## tetragonal Zn<sub>5</sub>Cu<sub>3</sub> (P4/mmm)
PET-OMAD-S (machine-learned potential) results
remark: doubtful: it relaxed to a cell whose proportions differ from the given one's by over 8%
V/N: 13 Å3/atom

## Mg2Zn3S2Se3 (R3m)
SOGGA results
V/N: 22 Å3/atom

## TaAlSi (P3212)
HISS results
average DOS within approximately ±0.2 eV of the Fermi level: 0.309 states/eV per atom

## orthorhombic Ag<sub>2</sub>In<sub>3</sub>Sn (Fmm2)
DFT-PBEsol results
theoretical energy gap: 0.0 eV

## tetragonal VZnAl<sub>2</sub> (I-4m2)
HISS results
bulk elastic modulus: 131 GPa

## orthorhombic Ag<sub>6</sub>BiSb (Pmm2)
DFT-PBEsol results
average DOS within approximately ±0.4 eV of the Fermi level: 0.285 states/eV per atom
modulus of rigidity (Hill average): 15.86 GPa
aggregate Young's modulus Y (VRH): 44.98 GPa
largest normal-mode wavenumber at the simulation cell's Brillouin-zone center: 145.5 cm-1
excess enthalpy over a mechanical mixture of Pmmn Ag<sub>3</sub>Sb and Pmmn Ag<sub>3</sub>Bi: 5.622 meV atom⁻¹
Poisson's ratio (Hill): 0.418

## SrAuZn2Sn (Imm2)
r2SCAN+rVV10+SOC results
average DOS within approximately ±0.2 eV of the Fermi level: 0.406 states/eV per atom

## trigonal NaLiTiF<sub>6</sub> (P312)
DFT-PBEsol results
remark: doubtful: two programs disagree under PBEsol
hole effective mass m<sub>h</sub>* harmonically averaged over directions: 2.491 mₑ

## tetragonal HfZrTa<sub>2</sub>Si<sub>2</sub> (I4mm)
DFT-HSE06 results
E<sub>f</sub>: -0.8 eV atom⁻¹

## CuSiAsTe (R3m)
DFT (LDA) results
average DOS within approximately ±0.2 eV of the Fermi level: 0.279 states/eV per atom
Fermi velocity averaged over the Fermi surface: 4.165 10⁵ m/s

## tetragonal YAuZn<sub>2</sub>Ge (I4mm)
PET-OMat-S (machine-learned potential) results
remark: without LO-TO splitting
maximum zone-center phonon frequency (no LO-TO splitting): 216 cm-1

## tetragonal V<sub>2</sub>Ir<sub>3</sub>Ga (P4/mmm)
SevenNet-l3i5 (machine-learned potential) results
remark: without LO-TO splitting
maximum zone-center phonon frequency (no LO-TO splitting): 272 cm-1

## tetragonal NbAuAl<sub>2</sub> (P4/mmm)
optB88-vdW results
bulk elastic modulus: 141 GPa

## cubic Cs<sub>2</sub>RbAsF<sub>6</sub> (Fm-3m)
PET-MAD-S 1.6 (machine-learned potential) results
min. optical phonon freq. at Γ (imag. as negative): -64.56 cm-1

## monoclinic In<sub>3</sub>AlSbAs<sub>3</sub> (Pm)
DFT-HSE06 results
largest normal-mode wavenumber at the simulation cell's Brillouin-zone center: 346.1 cm-1
excess enthalpy over a mechanical mixture of Pmm2 In<sub>3</sub>AlAs<sub>4</sub> and Pmm2 In<sub>3</sub>AlSb<sub>4</sub>: 16.22 meV atom⁻¹

## fluorite cerium dioxide, +4.5% shear, axes [001] and [110]
DFT-HSE06 results
theoretical energy gap: 3.5 eV
measured: unstrained CeO2 (cubic, Fm-3m): band gap = 3.2 eV

## KCoO2 (P4/nmm), +1% biaxial strain in the (001) plane
B3LYP results
remark: not the ground state
net magnetic moment μ: 1.0 Bohr magnetons per atom

## orthorhombic MgHg<sub>4</sub>SeTe<sub>4</sub> (Imm2)
DFT-r2SCAN results
mass density: 6.934 g/cm^3
average distance from each atom to its closest neighbor: 2.787 Å
unit-cell edge length a: 4.597 Å
b-axis length: 4.599 Å
cell parameter along the c axis: 32.08 Å
⟨d<sub>NN</sub>⟩ (Hg site, 4-fold coordination): 2.807 Å

## orthorhombic CuSbS (Pmn2<sub>1</sub>)
DFT-PBEsol results
E<sub>f</sub>: -0.2 eV atom⁻¹

## rhombohedral BiYO<sub>3</sub> (R-3)
HSE06+D3(BJ) results
theoretical smallest direct gap: 3.892 eV
measured: BiYO3 (defective fluorite-type cubic, Fm-3m): smallest direct gap = 3.6 eV (film, spectroscopic ellipsometry and optical transmission)

## orthorhombic IrAsS (Pca2<sub>1</sub>)
DFT-PBEsol results
effective mass of electrons: 0.56 mₑ

## monoclinic Sr<sub>2</sub>Sb<sub>2</sub>O<sub>2</sub>S<sub>3</sub> (C2/m), +1.2% (001) biaxial strain
BEEF-vdW results
strain energy: 1.861 meV atom⁻¹
average in-plane stress (tensile positive): 1.148 GPa

## Sc6NiRu2Ir3 (C2/m), +3% uniaxial strain along [010]
vdW-DF2 results
average DOS within approximately ±0.4 eV of the Fermi level: 0.423 states/eV per atom
strain energy: 8.450 meV atom⁻¹
stress along the uniaxial loading direction (positive for tension): 4.941 GPa

## tetragonal Ca<sub>4</sub>La<sub>4</sub>IrRu (I4/mmm)
r2SCAN+SOC results
E<sub>f</sub>: -0.2 eV atom⁻¹